AlIn₂Sc₂N₅ (space group R3m, rhombohedral), 12% unlike-species pairs, R3m ordering by MACE-MPA-0 (machine-learned potential) => bulk modulus B 195 GPa
PbYBa (space group I4/mmm, tetragonal) by PET-MAD-S 1.6 (machine-learned potential) => bulk modulus B 33 GPa
SrNiBr6 (space group R-3) by r2SCAN => bulk modulus B 27 GPa
GaAs (space group P6₃/mmc, hexagonal) by GFN1-xTB (tight binding) => bulk modulus B 65 GPa [observed: GaAs (zincblende, F-43m): bulk modulus 75.4 GPa]
AlMo₅Ti₄ (space group P4/mmm, tetragonal) by PET-OMat-S (machine-learned potential) => bulk modulus B 164 GPa
SrTiF6 (space group R-3m) by r2SCAN => bulk modulus B 68 GPa
Sn₄PdNiFe₂Ta₄ (space group I4̄, tetragonal) by PBEsol => bulk modulus B 174 GPa
Ag3Cd (space group Pm-3m) by PET-OMAD-S (machine-learned potential) => bulk modulus B 100 GPa
ZrB (space group Pnma, orthorhombic) by r2SCAN => bulk modulus B 177 GPa
Ti4VSn3 (space group I4/mmm) by PBEsol => bulk modulus B 119 GPa
Ga₂BaTe₄ (space group Cccm, orthorhombic) by PET-OMat-S (machine-learned potential) => bulk modulus B 18 GPa
Sn₂Ag₅ (space group P1̄, triclinic) by PET-MAD-S 1.6 (machine-learned potential) => bulk modulus B 71 GPa
Ag₃AsO₃ (space group R3c, rhombohedral) by MACE-MPA-0 (machine-learned potential) => bulk modulus B 51 GPa
MnN (space group I4/mmm, tetragonal) by BEEF-vdW => bulk modulus B 194 GPa
Al₅Cr₆Mn (space group Cmmm, orthorhombic) by MACE-MPA-0 (machine-learned potential) => bulk modulus B 107 GPa
Ni6InSb (space group P4/mmm) by PET-OMat-S (machine-learned potential) => bulk modulus B 168 GPa
AgEuSF (space group P4/nmm, tetragonal) by SevenNet-0 (machine-learned potential) => bulk modulus B 64 GPa
SrSnS3 (space group Cmcm) by r2SCAN => bulk modulus B 63 GPa
RuTa₇ (space group I4/mmm, tetragonal) by r2SCAN => bulk modulus B 218 GPa
SnAl₂SrO₆ (space group P3̄m1, trigonal) by r2SCAN+D3(BJ) => bulk modulus B 160 GPa
rock-salt SnSb (space group Fm-3m) by r2SCAN => bulk modulus B 58 GPa
BaSCl (space group C2/m, monoclinic) by LDA => bulk modulus B 36 GPa
ZrCaN₂ (space group I4̄2d, tetragonal) by PET-MAD-S 1.6 (machine-learned potential) (remark: doubtful: the cell is unstable against strain in DFT) => bulk modulus B 71 GPa
double perovskite WMgBa₂O₆ by PBEsol => bulk modulus B 136 GPa [observed: bulk modulus 137 GPa (powder, high-pressure equation of state)]